First-principles data

1. gaseous MnF2, name: manganese difluoride: ωB97X-D3(BJ) Mn Hirshfeld charge 0.69 e, charge on each fluorine atom by Hirshfeld partitioning -0.35 e, net Hirshfeld spin population at the Mn site 4.78, unpaired spin population on each fluorine from Hirshfeld analysis 0.11
2. Si segregated at the Σ7 (321)[-111] symmetric tilt grain boundary in fcc Ir, one solute atom per 0.83 nm²: DFT-PBEsol (remark: only its sign in r2SCAN was checked against measurements) Δ(2γ_int) per solute atom in the Rice-Wang model, solute at its most stable site on either fracture surface (negative = embrittling) -1.13 eV
3. adsorbate-free Mo (110) facet, Hf atom (in C11H13Hf; bonded to H and 11 C, and to 3 Mo of the surface) of reacted HfCp2Me2 (split into C11H13Hf (on Mo) and CH3 (on Mo)), coverage 0.89 per nm²: RPBE ΔSCF on r2SCAN+rVV10 geometries (remark: its lab check passed, but had no case like this; its calibration, in a metal, may not carry over; other products may be lower; less sure for a transition metal in a compound) Hf 4f7/2 XPS peak position on a Fermi-referenced binding-energy scale calibrated with one measured line 15.33 eV
4. unsupported 6-cation-layer HfO2 (110) slab cleaved from the tetragonal P42/nmc phase, indexed on a 3.6 × 3.6 × 5.2 Å cell, with 2 × (O replaced by NH) on each face per 26 Å² cell: r2SCAN+rVV10 (remark: not checked against measurements; it may have no barrier to the lower form; only metastable) interlayer separation Δz between cation planes 1 and 2 (plane 1 at the surface, two-face average) 2.510 angstrom, interlayer separation Δz between cation planes 2 and 3 (plane 1 at the surface, two-face average) 2.545 angstrom, interlayer separation Δz between cation planes 3 and 4 (plane 1 at the surface, two-face average) 2.534 angstrom
5. bare (0001)-oriented Ru, band of the skeletal bend at N bonded to two C, Hf and Ru (mixed with the rock of CH3 bonded to N; the higher in wavenumber of 2 such; 2 modes per cell) at the reacting site after the step Hf(NMe2)4 → Hf(NMe2)3* + NMe2*, 1.0 nm² cell: rev-vdW-DF2 (remark: such values missed their lab check in r2SCAN+rVV10; the product may have lower forms) intensity-weighted band center in the harmonic approximation 504 cm-1
6. amorphous indium gallium oxide with an atomic In:Ga ratio of 3:1, In atom (with a share of the trapped electrons; neighbours O at 2.11, 2.12 and 2.13 Å; nearest metal Ga at 2.59 Å; 3.33 Å from the defect) at interstitial H (charge -1; as a hydroxyl; nearest metals Ga at 2.5 Å, In at 2.6 Å, In at 2.9 Å, Ga at 3.0 Å and In at 3.1 Å): DFT-r2SCAN (remark: such values missed their lab check, which had only other elements; a learned potential made the glass; metals trap two of the electrons, and in HSE06 such forms are almost never as stable as charge +1) C_Q (e²qQ/h) of ¹¹⁵In -397 MHz, quadrupolar asymmetry parameter ηQ 0.14
7. zinc-blende indium monophosphide (F-43m), Ag-on-In substitution (Ag_In), charge -2: DFT-HSE06 Ag self-force constant (same in all directions) 4.4 eV/Å²
8. wurtzite Al0.67Sc0.33N alloyed with Ca and Hf at 8.33% and 8.33% of the cation sites, respectively, stress-free, one quasi-random Al24Sc16Hf4Ca4N48 cell: r2SCAN+rVV10 average volume per cation 24.64 Å^3, c-to-a ratio 1.465, ū (cell-averaged internal parameter) 0.4095
9. Ta2Si (I4/mcm): RPBE + Boltzmann transport (remark: the same calculation in r2SCAN missed its lab check) ρa(673 K), phonon-limited 113 μΩ-cm, c-axis phonon-limited resistivity at 673 K 70.3 μΩ-cm, orientationally averaged phonon-limited resistivity at 673 K 94.0 μΩ-cm
10. gaseous Ta(NMe2)4: PBE0-D3(BJ) molecular dipole moment 0.00 D, HOMO level -3.61 eV, computed HOMO–LUMO gap 3.31 eV, zero-point vibrational energy (ZPVE) 854.8 kJ/mol, absolute entropy at 298 K (standard state) 619 J/(mol K), strongest IR band position (harmonic) 2969 cm-1
11. gaseous ZnMe(NC4H8)⁺, doublet, cation of: methyl(pyrrolidino)zinc: ωB97X-D3(BJ) Zn–C interatomic distance (central atom to ligand) 1.912 angstrom, d(Zn–N) 1.940 angstrom, angle subtended at Zn by C and N 180 deg
12. cubic LiCu2Si (Fm-3m): DFT-PBEsol cell parameter a 5.680 angstrom; vs experimental value: a = 5.776 Å (diffraction)
13. clean C54-TiSi2(001), Cl atom (in Cl4Ta; bonded to Ta, and to Ti of the surface; Cl-Ta 2.53 Å, Cl-surface Ti 2.90 Å) of reacted TaCl5 (split into Cl4Ta (on Si and Ti) and Cl (on Ti)), coverage 0.64 per nm²: r2SCAN ΔSCF on r2SCAN+rVV10 geometries (remark: not checked against measurements; the thin slab distorts; the surface is metastable, as it has a lower form; other products may be lower) Cl 2p3/2 core-electron binding energy (CEBE) shift, with the work function of the surface without adsorbate added, vs. the mean CEBE of the inequivalent Cl atoms attached to Ta in an isolated TaCl5 molecule -3.38 eV, initial-state part of the Cl 2p3/2 shift (relative to Cl bonded to Ta in gaseous TaCl5, the mean over its unlike such atoms, after adding the adsorbate-free surface's work function) -1.17 eV, final-state (screening) part of the Cl 2p3/2 shift (relative to Cl bonded to Ta in gaseous TaCl5, the mean over its unlike such atoms, after adding the adsorbate-free surface's work function) -2.21 eV
14. rutile TiO2 with 1 Al for Ti and 1 Ta for Ti in 16 formula units, lowest arrangement found, stress-free, space group Fmmm, the ideal rutile cell's axes a ≤ b: r2SCAN+rVV10 (remark: this method missed its lab check; undoped rutile TiO2 comes out much too soft) soft-mode frequency along the a axis 77 cm-1, soft-mode frequency along the b axis 77 cm-1, frequency of the soft mode polarized along c 76 cm-1, soft-mode fraction of the ionic dielectric constant along a 0.27, relative contribution of the soft mode to the lattice dielectric constant along b 0.27, fractional soft-mode contribution to ε_ion along c 0.19
15. low-density amorphous InGaZnO4 (5.53 g/cm³), O atom (bonded to 2 In, 1 Ga and 1 Zn; 3.57 Å from the defect) at an O vacancy holding one H (charge -1; as H on metal; the missing O was bonded to 3 In and 1 Ga; nearest metals Zn at 1.4 Å, In at 1.8 Å, In at 2.3 Å, Ga at 3.0 Å and Ga at 3.5 Å): DFT-r2SCAN (remark: such values missed their lab check; a learned potential made the glass; metals trap two of the electrons, and in HSE06 such forms are almost never as stable as charge +1; includes a lasting rearrangement of the glass) ¹⁷O quadrupolar coupling constant C_Q -1.73 MHz, quadrupolar asymmetry parameter ηQ 0.71
16. gaseous SnCl2(OMe2), name: dichloro(dimethyl ether)tin: r2SCAN-D4//ωB97X-D3(BJ) (remark: not checked against measurements) vertical ionization energy 9.06 eV, adiabatic ionisation energy 8.60 eV, adiabatic electron affinity for forming the anion as weakly bound fragments 1.16 eV, vertical detachment energy of the anion (weakly bound fragments) 1.96 eV
17. V_O in a-In-Ga-Zn-O (In:Ga:Zn = 2:1:1), 171-atom sample no. 8: HSE06 (relaxed in HSE06) (remark: a learned potential made the glass; not checked against measurements) long-range Em from the lowest-energy site in the +2 charge state 1.61 eV
18. zinc-blende gallium monoarsenide, As-on-Ga antisite defect (As_Ga), net spin 0 μB at charge +2 and 1 μB at charge +1: DFT-r2SCAN (remark: this method missed its lab check) charge-state transition level (+2/+1) referenced to the VBM 0.21 eV, charge-state transition level (+2/+1) under the CBM 0.75 eV
19. (-211) twin interface in monoclinic ZrO2: DFT-HSE06 (remark: from thin grains and few k-points, so it can be tenths of an eV off; the two grains' band edges are offset, which narrows the gap; a lower structure may exist) computed band gap 5.03 eV, topmost occupied level with respect to the bulk VBM 0.02 eV, lowest unoccupied state energy referenced to the bulk conduction-band minimum 0.05 eV
20. α-AlF3(01-12) at the pentacoordinated surface site, ligand transfer F* + Si(CH3)4 → CH3* + SiF(CH3)3, which hands CH3 to a top Al atom (originally bonded to 5 F), 1.92 nm² cell: rev-vdW-DF2//r2SCAN+rVV10 (remark: not checked against measurements) reactant adsorption energy before reaction (negative means binding) -0.74 eV, reaction energy from the separated reactants to the separated products 1.14 eV, energy of the adsorbed products relative to the separated reactants, before desorption -0.39 eV, desorption energy of the volatile product 1.54 eV
21. Cu (Fm-3m), in uniaxial strain normal to (111), lateral lattice held: DFT-r2SCAN (remark: past the first instability in r2SCAN) stored elastic energy at 15.8% elongation 164.3 meV per atom, stored elastic energy at 16.5% elongation 176.7 meV per atom, stored elastic energy at 18% elongation 202.0 meV per atom, stored elastic energy at 21% elongation 253.8 meV per atom, stored elastic energy at 24% elongation 305.9 meV per atom, stored elastic energy at 27% elongation 357.4 meV per atom
22. gaseous Ru(C2H4)(CO)4⁻, doublet, anion of: tetracarbonyl(ethylene)ruthenium: ωB97X-D3(BJ) Ru Hirshfeld charge 0.22 e, Hirshfeld fragment charge q(C2H4) -0.35 e, least positive net Hirshfeld charge on one coordinated CO -0.34 e, most positive Hirshfeld charge on a single CO ligand -0.18 e, net Hirshfeld spin population at the Ru site 0.22, Hirshfeld spin population on the ethylene ligand 0.06
23. gas-phase ion-pair formation e⁻ + Rh(EtCp)(CO)2 → Rh(CO)2⁺ + EtCp⁻ + e⁻: B2GP-PLYP-D3(BJ)//ωB97X-D3(BJ) (remark: not checked against measurements; a ground state's spin is unsure) thermochemical onset at 0 K 10.38 eV
24. amorphous SiO2 with 4.1 OH/nm², reaction O-H* + Hf(MeCp)2Me(OMe) → O-Hf(MeCp)2(OMe)* + CH4 (Hf(MeCp)2Me(OMe) = methoxo(methyl)bis(methylcyclopentadienyl)hafnium) at a full inhibitor layer of trimethoxy(propyl)silane (bound by Si(nPr)(OMe)3 + H* → SiC5H13O2* + CH4O; 2.8 per nm²), 1.45 nm² cell, gas at 10 Pa: transition-state theory on HSE06-D3(BJ)//r2SCAN+rVV10 (remark: not checked against measurements; a structure isn't fully relaxed; from a constrained structure, not a true saddle; one patch of a glass that a learned potential made; the slab has a lower form; with estimated vibrations) log10 k_fwd (k_fwd in s⁻¹, adsorbed reactant) at 250 °C -31.3